{"compound": "RbN3", "space_group": "I4/mcm", "system": "on the lattice of CsN3", "method": "MGGAC", "calculated electronic band gap [eV]": 4.9}
{"compound": "Pb2SeTe", "space_group": "P4/nmm", "system": "+2.4% biaxial strain in the (001) plane", "experimental value": "unstrained PbSe0.5Te0.5 (alloy, Fm-3m): band gap = 0.3 eV (300 K, optical gap)", "method": "HISS", "calculated electronic band gap [eV]": 1.0}